First-principles data

PBE predicts that AlB2-type yttrium diboride [P6/mmm, #191] has an elastic tensor component C13 of 80.09 GPa, an elastic tensor component C33 of 337.7 GPa, an elastic tensor component C44 of 161.6 GPa, a polycrystalline Poisson's ratio ν (Hill average) of 0.147, a longitudinal sound velocity vl (polycrystalline) of 8.545 km/s and a polycrystalline transverse sound velocity of 5.495 km/s.
PBE predicts that Ta2TiVC4 [C2/m, #12] (uniaxial [010] strain of +2.4%) has a theoretical Eg of 0.00 eV.
PET-OMat-S+D3(BJ) (machine-learned potential) predicts that ordered AlAs0.75P0.25 [P-43m, #215] has a G_VRH of 40.99 GPa, a VRH-averaged elastic modulus E of 104.2 GPa, an elastic tensor component C11 of 112.4 GPa, an elastic tensor component C12 of 57.87 GPa, an elastic tensor component C44 of 53.88 GPa and a polycrystalline Poisson's ratio ν (Hill average) of 0.272.
PBEsol predicts that sinoite (disilicon dinitride oxide) ((100) in-plane biaxial strain of +1%) (remark: without LO-TO splitting) has a highest-frequency Γ mode without LO–TO splitting of 1063 1/cm.
PBEsol gives ordered Sn0.5Ge0.5S0.5Se0.5 [P3m1, #156] (remark: doubtful) a c of 7.707 Å.
PET-MAD-S 1.6 (machine-learned potential) predicts that a two-dimensional (2D) nanosheet of germanium(II) sulfide (ε_biax = +2.4% in plane) has a strain energy per atom of 6.356 meV atom⁻¹ and an average in-plane stress σ2D (+ tensile, − compressive) of 0.959 N/m.
rev-vdW-DF2 predicts that GaSc3O6 [R3, #146] ((0001) in-plane biaxial strain of +1%) has a direction-averaged hole mass mh (harmonic mean) of 1.265 m_0.
HSE06@PBE gives CuPt-type In0.5Al0.5P a theoretical Eg^dir of 2.166 eV. In the lab, In0.5Al0.5P (zincblende random alloy, F-43m) shows a smallest direct gap of 2.6 eV (film, low-temperature optical absorption).
PET-OMat-S (machine-learned potential) gives WReS2Se2 [P3m1] (remark: doubtful: it includes the strain energy of another functional's geometry) a formation energy of -0.42 eV per atom.
rVV10 gives ordered W0.5Mo0.5S0.5Te1.5 [P3m1, #156] (uniaxial [1-100] strain of -2.4%) a lowest q = 0 optical phonon frequency ν_opt (minus sign if imaginary) of 23.15 1/cm.
PBEsol gives Ga6P2AsSb3 [Pm, #6] a shortest center-to-vertex distance in the P coordination polyhedron of 2.375 Å and a distance from P to its farthest first-shell neighbor of 2.455 Å.
PBEsol predicts that ordered Ga0.75Al0.25As [I-42m, #121] ((100) in-plane biaxial strain of +1%) (remark: without LO-TO splitting) has a highest-frequency Γ mode without LO–TO splitting of 351 1/cm.